ordered Ga1.5Al0.5O3 (space group Cm, no. 8), uniaxial strain ε = +3% along [001] by PBE0@PBE => computed bandgap 5.12 eV; vs lab value: Ga1.5Al0.5O3 (alloy, monoclinic beta, C2/m): band gap = 5.15 eV (film, XPS energy loss onset)
BaSrHf2O6 (space group Fm-3m, no. 225) by HSE06@PBE => computed bandgap 5.44 eV
RbLiMgF4 (space group P4/mmm), at 8 GPa by GW (G0W0@PBE) => computed bandgap 9.69 eV
ordered Hg0.75Zn0.25Te (space group P-4m2, no. 115) by DFT-HSE06 => computed bandgap 0.25 eV
ordered FeTe0.5Se0.5 (space group P-6m2, no. 187), pressurized to 3 GPa by DFT-PBEsol => computed bandgap 0.00 eV
MgZn3O4 (space group P3m1), +1.6% biaxial strain in the (0001) plane by GW (G0W0@PBEsol) => computed bandgap 2.53 eV; vs lab value: MgZn3O4 (alloy, P63mc): band gap = 3.83 eV (film, optical absorption)
AlBNAs (space group R3m, no. 160), pressurized to 0.5 GPa by r2SCAN+rVV10 => computed bandgap 0.00 eV
MgCdHg2Te4 (space group Pmm2, no. 25), uniaxial strain ε = -0.75% along [001] by DFT-PBE => computed bandgap 0.20 eV
ordered Hg0.5Zn0.5S (space group P3m1, no. 156), biaxially strained by -2.4% in the (0001) plane by DFT-PBEsol => computed bandgap 0.31 eV
In2GaP3 (space group P3m1, no. 156) by HSEsol => computed bandgap 1.35 eV
Zr3N (space group R-3c, no. 167), biaxially strained by -0.75% in the (0001) plane by PBE+rVV10L => computed bandgap 0.00 eV
Al2Ga6Te3Se3S2 (space group Pm, no. 6), pressurized to 6 GPa by GLLB-SC => computed bandgap 0.95 eV
InGaNAs (space group P3m1, no. 156), uniaxial strain ε = +2.4% along [0001] by DFT-PBE => computed bandgap 0.00 eV
AlCu (space group R-3m, no. 166) by SCAN => computed bandgap 0.00 eV; vs lab value: AlCu (C2/m): band gap = 0 eV (metallic, no gap)
Sr2ZrVO6 (space group P4/mmm, no. 123), biaxially strained by +4.5% in the (001) plane by DFT-PBE => computed bandgap 0.00 eV
BaCaZr2O6 (space group Imm2) by r2SCAN+rVV10 => computed bandgap 4.27 eV